First-principles data

Ir2WTa [P4/mmm, no. 123] | MACE-MPA-0 (machine-learned potential) | energy of formation -0.43 eV/atom
Na4Mn4PAs3 [Pmm2], spins ferromagnetic | DFT (PBEsol) | energy of formation -0.33 eV/atom
SnMg2SiO6 [R3, no. 146] | r2SCAN meta-GGA (remark: doubtful: it includes the strain energy of another functional's geometry) | energy of formation -2.64 eV/atom
CaSi6N8 [Imm2] | PET-OMat-S (machine-learned potential) | energy of formation -1.14 eV/atom
Ti2CaSrO6 [Cmcm, no. 63] | DFT (PBEsol) | energy of formation -3.26 eV/atom
AlInScN3 [Imm2, no. 44] | RPBE (remark: doubtful: it includes the strain energy of another functional's geometry) | energy of formation -0.60 eV/atom
B2 RuSi | DFT (PBE) | energy of formation -0.61 eV/atom; vs experiment: RuSi (phase not stated): formation enthalpy -84.098 kJ/mol
Ni3IrSi4 [Pmc2_1, no. 26] | PBE+rVV10L (remark: doubtful: it includes the strain energy of another functional's geometry) | energy of formation -0.57 eV/atom
Ti2SnSiO8 [Pmmm] | SevenNet-0 (machine-learned potential) | energy of formation -2.50 eV/atom
Ru3WO8 [Cmmm, no. 65] | DFT (PBE) | energy of formation -1.32 eV/atom
Ge3SSe2 [I4/mmm, no. 139] | DFT (PBE) | energy of formation -0.24 eV/atom
Y2SbTe2S [P-3m1, no. 164] | SCAN (remark: doubtful: it includes the strain energy of another functional's geometry) | energy of formation -1.16 eV/atom
Al7P4As3 [Cm] | DFT (PBEsol) | energy of formation -0.51 eV/atom
CrNaRbO3 [Cmcm, no. 63] | PBE+U | energy of formation -1.97 eV/atom
SiSb2 [Pa-3, no. 205] | PET-OMAD-S (machine-learned potential) | energy of formation 0.20 eV/atom
TiWO5 [Amm2] | r2SCAN meta-GGA | energy of formation -2.62 eV/atom
AlInCs2H6 [Fm-3m, no. 225] | r2SCAN meta-GGA (remark: doubtful: it includes the strain energy of another functional's geometry) | energy of formation -0.16 eV/atom
TiScLa2O6 [I4/m, no. 87] | r2SCAN meta-GGA (remark: doubtful: it includes the strain energy of another functional's geometry) | energy of formation -3.63 eV/atom
GdPd4As6 [C2/c] | PBE+U | energy of formation -0.48 eV/atom
Sn4CdS5 [I-4m2] | DFT (PBEsol) | energy of formation -0.22 eV/atom
Ga2Ca [P6/mmm, no. 191], P6/mmm symmetry prior to optimization | DFT (PBE) (remark: doubtful: it includes the strain energy of another functional's geometry) | energy of formation -0.45 eV/atom; vs experiment: Ga2Ca (P63/mmc): formation enthalpy -116 kJ/mol, or -0.402 eV per atom (give or take 0.05, at 298 K, by liquid-gallium solution calorimetry)
PtCoGeSi [Pm, no. 6] | AM05 (remark: doubtful: it includes the strain energy of another functional's geometry) | energy of formation -0.52 eV/atom
Ge4SSe2Te [Pm, no. 6] | SCAN (remark: doubtful: it includes the strain energy of another functional's geometry) | energy of formation -0.14 eV/atom
YIn2AlN4 [I4/mmm] | PET-OMAD-S (machine-learned potential) | energy of formation -0.61 eV/atom